How well do first-principles methods describe C5H14ClN3 (P21/c)?

Volume. Calculations give 8.518 Å³/atom with r2SCAN+D3(BJ), 8.257 Å³/atom with PET-OMAD-S+D3(BJ) (machine-learned potential), 8.639 Å³/atom with HSE06+D3, 8.52 Å³/atom with rVV10, 8.437 Å³/atom with optB88-vdW and 8.458 Å³/atom with vdW-DF3-opt2. Measurements give 8.96 Å³/atom (143 K, diffraction) and 8.91 Å³/atom (120 K, diffraction).